Simulation summary

Ga2InS6Sc (P31); r²SCAN; mean atomic volume 24 Å³/atom
LiGa3SnP4 (P3m1), (01-16) surface; r2SCAN+rVV10 (remark: may be polar); surface energy σ 0.9 J/m2
Ge2O6Si (P42/mnm), temperature: 300, grain: 20; r²SCAN; lattice contribution to the thermal conductivity at 300 K, maximized over direction (Boltzmann equation, r2SCAN functional) 42.00 W/(m K); average lattice thermal conductivity κL at 300 K without isotope scattering (Boltzmann transport equation, r2SCAN) 38.16 W/(m K); four-phonon scattering fraction for heat-carrying modes at 300 K from the Boltzmann transport equation with r2SCAN 1.9 %; phonon mean-free-path at a normalised accumulated thermal conductivity of 0.5 at 300 K (Peierls–Boltzmann equation, r²SCAN) 89.6 nm; a-axis lattice thermal conductivity at 300 K (r2SCAN, phonon BTE) 33.65 W/(m K); κL along b at 300 K (r2SCAN, phonon BTE) 33.65 W/(m K)
antimonselite (diantimony triselenide); r2SCAN+rVV10; B0 26 GPa; vs measured: bulk modulus 30 GPa (powder, pressure-volume equation of state)
V5SbO15 (P4/n); r2SCAN+rVV10; E_form -2.3 eV atom⁻¹
F6SnTl (R-3); r²SCAN; shear modulus G 10 GPa; tensile modulus 24 GPa
α-trimagnesium dinitride; strained cells' levels (r2SCAN, without spin-orbit coupling); valence-band deformation potential 3.3 eV
K2O2Y (P-3m1); GGA-PBEsol; ρph(300 K) along the most conductive axis 2.25 uOhm cm; ratio of the resistivity along the least conductive direction to that along the most conductive 112.02; phonon contribution to the electrical resistivity at 77 K (Ziman formula) 0.41 uOhm cm; phonon-limited temperature coefficient of resistivity α (300 K) 0.404 % per K; τ_Drude(300 K) 232.8 fs; PBEsol plasma energy 2.50 eV
NaPrSnSe3 (C2), (131) surface; r2SCAN+rVV10; surface energy σ 0.5 J/m2
Ta4V5CrGe2 (Amm2); r²SCAN; E_form -0.3 eV atom⁻¹
CuMg5O6 (C2), temperature: 300; Boltzmann equation in the hybrid HSE06; average phonon broadening relative to mode frequency at 300 K from the BTE with the HSE06 hybrid functional 0.92 %; κC/(κP + κC) at 300 K (phonon BTE, HSE06) 11.37 %
Bi2K3S6Sc (P-3m1); r2SCAN+rVV10; mean atomic volume 25 Å³/atom